{"compound": "Ca3Fe2O5Br2", "space_group": "I4/mmm", "system": "(001) in-plane biaxial strain of -1.5%", "method": "rev-vdW-DF2", "average DOS within approximately ±0.4 eV of the Fermi level [states/eV per atom]": 0.417, "spin polarization ratio near the Fermi energy [%]": -34.98, "highest spin moment of any atom [μB]": 2.858, "energy relative to the unstrained structure [meV atom⁻¹]": 4.301, "direction-averaged in-plane stress σ_ip (positive for tension) [GPa]": -2.852}
{"compound": "Mn2Pd3Al", "space_group": "P4mm", "system": "spins ferromagnetic", "method": "MS-PBEl", "average DOS within approximately ±0.4 eV of the Fermi level [states/eV per atom]": 0.486, "spin polarization ratio near the Fermi energy [%]": -21.43, "highest spin moment of any atom [μB]": 3.961}
{"compound": "ZrNb2ReS8", "space_group": "P3m1", "method": "vdW-DF3-opt2", "average DOS within approximately ±0.4 eV of the Fermi level [states/eV per atom]": 0.605}
{"compound": "IrAlO4", "space_group": "I41md", "method": "DFT (LDA)", "average DOS within approximately ±0.4 eV of the Fermi level [states/eV per atom]": 0.334}
{"compound": "HfZrTi2V2Ru2", "space_group": "P-4m2", "method": "DFT (LDA)", "average DOS within approximately ±0.4 eV of the Fermi level [states/eV per atom]": 1.130, "highest spin moment of any atom [μB]": 1.613}
{"compound": "Cu2ZnSnSe2Te2", "space_group": "P1", "method": "DFT-PBEsol", "average DOS within approximately ±0.4 eV of the Fermi level [states/eV per atom]": 0.153}
{"compound": "NbMo3Se6Te2", "space_group": "P3m1", "method": "OFR2", "average DOS within approximately ±0.4 eV of the Fermi level [states/eV per atom]": 0.264}
{"compound": "La2NiSb", "space_group": "Pnma", "system": "uniaxial strain ∥ [001]: -1%", "method": "DFT-r2SCAN", "average DOS within approximately ±0.4 eV of the Fermi level [states/eV per atom]": 0.727, "energy relative to the unstrained structure [meV atom⁻¹]": 0.373, "uniaxial stress σ (positive in tension) [GPa]": -0.494}
{"compound": "NiRuAl3", "space_group": "Cmcm", "method": "HSE12s+SOC", "average DOS within approximately ±0.4 eV of the Fermi level [states/eV per atom]": 0.368}
{"compound": "Hf2CuCo3", "space_group": "P63/mmc", "method": "HISS", "average DOS within approximately ±0.4 eV of the Fermi level [states/eV per atom]": 0.506, "spin polarization ratio near the Fermi energy [%]": -20.93, "highest spin moment of any atom [μB]": 1.864}
{"compound": "MgV3Fe8", "space_group": "R3m", "method": "DFT-r2SCAN", "remark": "doubtful", "average DOS within approximately ±0.4 eV of the Fermi level [states/eV per atom]": 0.747, "spin polarization ratio near the Fermi energy [%]": -10.16, "highest spin moment of any atom [μB]": 2.521}
{"compound": "LaMnPtGe2", "space_group": "I-4m2", "system": "-3% biaxial strain in the (001) plane, other dimensions held", "method": "DFT-r2SCAN", "average DOS within approximately ±0.4 eV of the Fermi level [states/eV per atom]": 0.393, "highest spin moment of any atom [μB]": 3.871, "energy relative to the unstrained structure [meV atom⁻¹]": 30.08, "direction-averaged in-plane stress σ_ip (positive for tension) [GPa]": -8.640}
{"compound": "TaMn2B", "space_group": "Cmcm", "method": "DFT (LDA)", "average DOS within approximately ±0.4 eV of the Fermi level [states/eV per atom]": 0.837}
{"compound": "Sc6AsP2Sb3", "space_group": "C2/m", "method": "OFR2", "average DOS within approximately ±0.4 eV of the Fermi level [states/eV per atom]": 0.217}
{"compound": "Sr2PdLiAs2", "space_group": "Amm2", "method": "DFT-PBEsol", "average DOS within approximately ±0.4 eV of the Fermi level [states/eV per atom]": 0.537}
{"compound": "WMo2O8", "space_group": "P-3m1", "method": "r2SCAN+SOC", "average DOS within approximately ±0.4 eV of the Fermi level [states/eV per atom]": 0.273}
{"compound": "TaV3O8", "space_group": "R-3", "system": "same cell size and shape as TaIr3O8", "method": "DFT-r2SCAN", "average DOS within approximately ±0.4 eV of the Fermi level [states/eV per atom]": 0.339, "spin polarization ratio near the Fermi energy [%]": 99.98, "modulus of rigidity (Hill average) [GPa]": 48.50, "isotropic Young's modulus in the Voigt–Reuss–Hill (VRH) scheme [GPa]": 135.5, "c11 [GPa]": 329.9, "c12 [GPa]": 189.2}
{"compound": "RuCuZn2", "space_group": "P42/mmc", "method": "DFT-r2SCAN", "average DOS within approximately ±0.4 eV of the Fermi level [states/eV per atom]": 0.471, "spin polarization ratio near the Fermi energy [%]": -27.72, "highest spin moment of any atom [μB]": 0.980, "energy relative to the Fm-3m ordering [meV atom⁻¹]": -8.113}
{"compound": "Nb4Ru4CN3", "space_group": "P-1", "method": "DFT-HSE06", "average DOS within approximately ±0.4 eV of the Fermi level [states/eV per atom]": 0.335}
{"compound": "ordered CoAl0.5In0.5", "space_group": "P-3m1", "method": "DFT-PBEsol", "average DOS within approximately ±0.4 eV of the Fermi level [states/eV per atom]": 0.612, "spin polarization ratio near the Fermi energy [%]": 5.96, "highest spin moment of any atom [μB]": 0.381}
{"compound": "Cu2ZnPbS4", "space_group": "Ama2", "system": "same cell size and shape as Cu2ZnGeS4", "method": "DFT-PBEsol", "average DOS within approximately ±0.4 eV of the Fermi level [states/eV per atom]": 0.273}
{"compound": "ZrNbAg6", "space_group": "Amm2", "method": "DFT-r2SCAN", "average DOS within approximately ±0.4 eV of the Fermi level [states/eV per atom]": 0.588}
{"compound": "TiNbCu4Al2", "space_group": "P4/mmm", "method": "DFT-r2SCAN", "average DOS within approximately ±0.4 eV of the Fermi level [states/eV per atom]": 0.499, "spin polarization ratio near the Fermi energy [%]": 3.85, "highest spin moment of any atom [μB]": 0.732}
{"compound": "UPd2Si2", "space_group": "I4/mmm", "method": "AM05+SOC", "average DOS within approximately ±0.4 eV of the Fermi level [states/eV per atom]": 1.377, "highest spin moment of any atom [μB]": 1.546, "magnitude of the largest atomic orbital magnetic moment [μB]": 2.423, "experiment": "ordered moment = 1.96 μB (powder, for U, 4.2 K, neutron diffraction)"}
{"compound": "NiGe2", "space_group": "Cmce", "method": "vdW-DF-cx", "average DOS within approximately ±0.4 eV of the Fermi level [states/eV per atom]": 0.369}
{"compound": "HfZrSe2Te2", "space_group": "P-3m1", "method": "SCAN", "average DOS within approximately ±0.4 eV of the Fermi level [states/eV per atom]": 0.182}
{"compound": "Nb5CoRu5Pt", "space_group": "Imm2", "method": "DFT-PBEsol", "average DOS within approximately ±0.4 eV of the Fermi level [states/eV per atom]": 0.922}
{"compound": "Cu2SnTe3", "space_group": "Cc", "system": "P1 order", "method": "DFT-r2SCAN", "average DOS within approximately ±0.4 eV of the Fermi level [states/eV per atom]": 0.183, "energy relative to the Imm2 ordering [meV atom⁻¹]": 1.199}
{"compound": "WTiMo2S8", "space_group": "Imm2", "system": "uniaxial [001] strain of +2.4%, laterally clamped", "method": "rev-vdW-DF2", "average DOS within approximately ±0.4 eV of the Fermi level [states/eV per atom]": 0.304, "energy relative to the unstrained structure [meV atom⁻¹]": 5.974, "uniaxial stress σ (positive in tension) [GPa]": 4.612}
{"compound": "TaCoGe", "space_group": "P4222", "method": "DFT-PBEsol", "average DOS within approximately ±0.4 eV of the Fermi level [states/eV per atom]": 0.587, "energy relative to the F-43m ordering [meV atom⁻¹]": 431.7}
{"compound": "ordered Ir2Si0.5Ge0.5", "space_group": "Pmn21", "system": "[100]–[001] shear strain: +1.8%", "method": "HISS", "average DOS within approximately ±0.4 eV of the Fermi level [states/eV per atom]": 0.298, "energy relative to the unstrained structure [meV atom⁻¹]": 1.839, "τ [GPa]": 2.445}
{"compound": "W3Si5C8", "space_group": "P3m1", "method": "DFT-HSE06", "average DOS within approximately ±0.4 eV of the Fermi level [states/eV per atom]": 0.267}